DFT results

## TiHfPb2O6 [No. 38]
DFT (LDA) results
theoretical direct gap Eg,dir: 2.701 eV

## Pb7S4Se3 [No. 166]
HSE03 results
theoretical direct gap Eg,dir: 0.587 eV

## RuNiAl2 [P4/mmm], +1.5% shear strain between [100] and [001]
DFT-PBE results
remark: without LO-TO splitting
highest optical phonon frequency at Γ: 373 cm^-1

## Nb2Ti5N7 [No. 12], +2.25% equibiaxial strain in (010)
DFT-PBE results
V/N: 10.2 A^3/atom

## Al2Ga2P3As [Pm]
DFT-PBE results
V/N: 21.7 A^3/atom

## Ge5SiN8 [No. 6], uniaxial strain ε = +2% along [001]
PBEsol+D3(BJ) results
theoretical band gap: 2.05 eV

## hexagonal close-packed metallic rhodium
PET-OMat-S (machine-learned potential) results
lowest zone-center optical phonon frequency (negative if imaginary): 133.5 cm^-1

## potassium hexahydridoplatinate(IV) (K2PtH6) [No. 225]
DFT-PBEsol results
density: 3.583 g/cm^3
average nearest-neighbor distance ⟨dNN⟩: 1.915 Å
a-axis length: 8.030 Å
average distance from the K site to its 12 nearest neighbors: 2.862 Å

## monoclinic Ni4B3, +2% biaxial strain in (100), no Poisson relaxation
DFT-PBE results
average nearest-neighbor distance ⟨dNN⟩: 2.013 Å
smallest first-neighbour distance of boron: 1.881 Å
longest B bond length in the first coordination shell: 2.145 Å

## Cd3SeTe2 [No. 5], +3% equibiaxial strain in (001)
PET-OMAD-S (machine-learned potential) results
energy relative to the unstrained structure: 8.339 meV per atom
average in-plane stress (tensile positive): 1.502 GPa

## GaCuLa4O8 [No. 12]
SevenNet-0 (machine-learned potential) results
remark: without LO-TO splitting
highest optical phonon frequency at Γ: 605 cm^-1

## praseodymium cuprate (Pr2CuO4) [No. 139]
DFT-PBEsol results
DOS near EF (about ±0.2 eV): 1.945 states/eV per atom
spin polarization P close to the Fermi level: 96.41 %
maximum spin magnetic moment on a single atom: 1.684 μB
experiment: ordered moment = 0.4 μB (for Cu, neutron scattering)

## VCuSrF6 [No. 163]
PBE+U results
E_f: -3.08 eV/atom

## TaVC [P3m1]
DFT-PBEsol results
density: 11.11 g/cm^3
average nearest-neighbor distance ⟨dNN⟩: 2.077 Å
a-axis length: 2.994 Å
c lattice constant: 4.698 Å
average distance from the V site to its 3 nearest neighbors: 2.034 Å

## SnSSe [No. 164]
DFT-r2SCAN results
remark: doubtful: it includes the strain energy of another functional's geometry
E_f: -0.11 eV/atom

## TaPb2RuO6 [No. 225], -3% biaxial strain in (111), no Poisson relaxation
DFT-PBE results
DOS near EF (about ±0.2 eV): 0.319 states/eV per atom
spin polarization P close to the Fermi level: -71.16 %
maximum spin magnetic moment on a single atom: 0.742 μB
energy relative to the unstrained structure: 32.07 meV per atom
average in-plane stress (tensile positive): -13.53 GPa

## KH2PO3S [No. 8], -0.5% equibiaxial strain in (010)
DFT-PBEsol results
theoretical direct gap Eg,dir: 4.721 eV

## K2PdCl4 [P4/mmm], +1.5% biaxial strain in the (001) plane
DFT-r2SCAN results
energy relative to the unstrained structure: 0.959 meV per atom
average in-plane stress (tensile positive): 0.468 GPa

## antiperovskite PbSr3O [No. 221]
DFT-PBEsol results
V/N: 26.9 A^3/atom
experiment: volume = 27.32 Å³/atom (diffraction)

## In5PAs4 [No. 119]
DFT-r2SCAN results
theoretical direct gap Eg,dir: 0.251 eV

## C3Si [No. 115]
RPBE results
V/N: 8.2 A^3/atom

## Pb4S3Se [Pmmm], -3.6% biaxial strain in the (001) plane, other dimensions held
DFT-PBEsol results
energy relative to the unstrained structure: 32.64 meV per atom
average in-plane stress (tensile positive): -5.914 GPa

## Ga8Mn4La [No. 139]
DFT-PBEsol results
density: 7.607 g/cm^3
average nearest-neighbor distance ⟨dNN⟩: 2.626 Å
a-axis length: 8.816 Å
c lattice constant: 5.147 Å
mean first-shell distance at the Ga site: 2.817 Å

## Ti4TaC5 [No. 166], uniaxial strain ε = +1.5% along [0001]
GFN1-xTB (tight binding) results
energy relative to the unstrained structure: 2.233 meV per atom
uniaxial stress (tension positive): 5.337 GPa

## CdI2-type platinum(IV) selenide
DFT (LDA) results
DOS near EF (about ±0.2 eV): 0.253 states/eV per atom
Fermi-surface average of vF: 4.867 10⁵ m/s

## Heusler InAu2Y [No. 225]
DFT-r2SCAN results
DOS near EF (about ±0.2 eV): 0.391 states/eV per atom
Fermi-surface average of vF: 8.876 10⁵ m/s

## wolfram (W), +1.5% biaxial strain in (110), no Poisson relaxation
PET-MAD-S 1.6 (machine-learned potential) results
energy relative to the unstrained structure: 11.68 meV per atom
average in-plane stress (tensile positive): 7.663 GPa

## Zn3Be2S4Se [No. 160]
DFT-PBEsol results
electron effective mass m*: 0.21 mₑ

## ScGaO3 [No. 156]
PBE+D3(BJ) results
E_f: -2.65 eV/atom

## lanthanum aluminum oxide (LaAlO3) [No. 74], +3.6% equibiaxial strain in (001)
DFT-PBEsol results
remark: doubtful
harmonic mean of the directional hole effective masses: 1.648 mₑ

## Co2PtPd2Si5 [P4mm]
DFT-PBE results
theoretical band gap: 0.00 eV

## In3P2As [No. 156]
PET-OMAD-S (machine-learned potential) results
GH: 28.63 GPa
modulus of elasticity (Hill average): 74.28 GPa
elastic stiffness c11: 106.7 GPa
elastic stiffness c12: 42.48 GPa
elastic stiffness c13: 34.75 GPa
elastic stiffness c33: 112.7 GPa